At the DD-r2SCANH level, Zn3In2Se6 [R3, rhombohedral] shows a calculated electronic band gap of 2.10 eV.
As measured, Pt3Pb (Pm-3m) has a volume of 16.71 Å³/atom (diffraction). At the PET-OMAD-S (machine-learned potential) level, L12 Pt3Pb [Pm-3m, cubic] shows an atomic volume of 16.8 Å3/atom.
According to PBEsol+DMFT, the (001) surface of LaCrS3 [Pnma] (13.0 Å film) has a largest lasting magnetic moment of any d shell in the paramagnetic regime of 3.139 μB and a largest instantaneous d-shell magnetic moment of 3.347 μB.
At the AM05 level, a F_{i}^{×} center in Hg3S2F2 [I2_13, cubic] (28-atom simulation cell) shows a calculated width of the largest electronic gap close to E_F of 0.430 eV and a calculated energy gap between occupied and unoccupied states of 0.430 eV.
As measured, bulk YCuOSe (P4/nmm) has an optical gap of 2.58 eV (polycrystal, bulk). According to WC, the (100) surface plane of YCuOSe [P4/nmm, tetragonal] (slab thickness = 5.8 Å) has a calculated electronic band gap of 0.47 eV.
At the PBEsol+D3 level, a 2D sheet of InSbSeTe2 [R-3m, rhombohedral] (layer count 2) shows an ionization potential of 4.82 eV.
At the r2SCAN level, a Zn_{Ag} center in SrAg2GaSn [I4mm, tetragonal] (1 out of 10) shows a substitution energy E_sub of -0.15 eV.
At the r2SCAN level, the (110) surface plane of Ti3Ni2 [P4/mmm, tetragonal] (slab thickness = 8.4 Å) shows a mean nearest-neighbour (NN) spacing of 2.462 angstrom, a z_max − z_min of the slab's atomic positions of 6.996 angstrom and a shortest nearest-neighbor distance of 2.370 angstrom.
According to r2SCAN+rVV10, the (110) surface plane of CoNiGe [Pmc2_1, orthorhombic] (slab thickness = 10.0 Å) (remark: doubtful: it includes the strain energy of another functional's geometry) has a surface energy σ of 1.89 J/m².
At the r2SCAN level, a Hf_{Zr} center in ScZrCoZn [F-43m, cubic] (12.5% Hf doping) shows an average DOS within approximately ±0.4 eV of the Fermi level of 0.558 states/eV per atom, a spin polarization near E_F of 17.33 %, a net spin magnetization integrated over the cell of 5.118 μB and a highest spin moment of any atom of 1.597 μB.
According to PBEsol, the (11-20) surface plane of CoNi [P-6m2, hexagonal] (slab thickness = 7.3 Å) has an E_vac − E_F of 4.53 eV.
According to PBEsol, a neutral Sn vacancy (next to 6 Ni) in Ni3InSn5 [P6/mmm] (27-atom cell) (remark: doubtful: it relaxed to a cell whose proportions differ from the given one's by over 8%) has an average DOS within approximately ±0.4 eV of the Fermi level of 0.581 states/eV per atom.
At the PET-MAD-S 1.6 (machine-learned potential) level, the (11-20) surface plane of Zr2PbC MAX phase (slab thickness = 8.4 Å) shows a surface energy σ of 1.92 J/m².
At the HSE06 level, a Sb_{i}^{×} center in CaCu6Sb4 [P3, trigonal] (33-atom simulation cell, with respect to the elemental phases) (remark: doubtful: it includes the strain energy of another functional's geometry) shows a defect formation enthalpy ΔH_f of 2.59 eV.
Experimentally, ZnGeAs2 (I-42d) has a band gap of 1.15 eV (chalcopyrite, 300 K). According to HSE06, chalcopyrite ZnGeAs2 [I-42d] has a calculated width of the largest electronic gap close to E_F of 1.118 eV and a calculated energy gap between occupied and unoccupied states of 1.118 eV.
At the PBEsol level, the (11-20) surface plane of PbCd2STe2 [P3m1, trigonal] (slab thickness = 7.0 Å) shows an ionization potential of 5.09 eV.
At the PBEsol level, Cs2PbSnGeTe4 [Cm] shows an alloy formation enthalpy from the C2/m parent compounds Cs2PbSn2Te4 and Cs2PbGe2Te4 of -3.553 meV per atom.
At the r2SCAN level, a neutral Cr-on-Sr antisite in SrCrF4 [I4/mcm] (24-atom cell) shows a calculated width of the largest electronic gap close to E_F of 1.185 eV and a calculated energy gap between occupied and unoccupied states of 1.185 eV.
At the r2SCAN level, a neutral P-on-As antisite in In3PAsSb [P-4m2] (24-atom cell, from the pure elements) shows a defect formation enthalpy ΔH_f of 0.10 eV.
According to LDA, a Zn_{Rh}^{×} center (next to 4 Rh, 4 W and 4 Zn) in W2Rh3Zn [P4/mmm, tetragonal] (24-atom simulation cell, with respect to the elemental phases) (remark: doubtful: it includes the strain energy of another functional's geometry) has a defect formation enthalpy ΔH_f of 0.79 eV.
According to HISS, K2NaRhF6 [Fm-3m, cubic] has a calculated electronic band gap of 5.92 eV.
According to PBEsol, Sr2Rh [Fm-3m, cubic] has an average DOS within approximately ±0.2 eV of the Fermi level of 0.956 states/eV per atom and a mean magnitude of the group velocity on the Fermi surface of 3.308 10⁵ m/s.
According to PBEsol, a P_{N} center (site 2 of 7) in HfZr5TiN7 [Cm, monoclinic] (1 out of 21) has an average DOS within approximately ±0.4 eV of the Fermi level of 0.347 states/eV per atom.
At the optB88-vdW level, the (100) surface plane of Rb2CaCl2I2 [I4/mmm, tetragonal] (slab thickness = 5.3 Å) (remark: doubtful: it includes the strain energy of another functional's geometry) shows a surface energy σ of 0.29 J/m².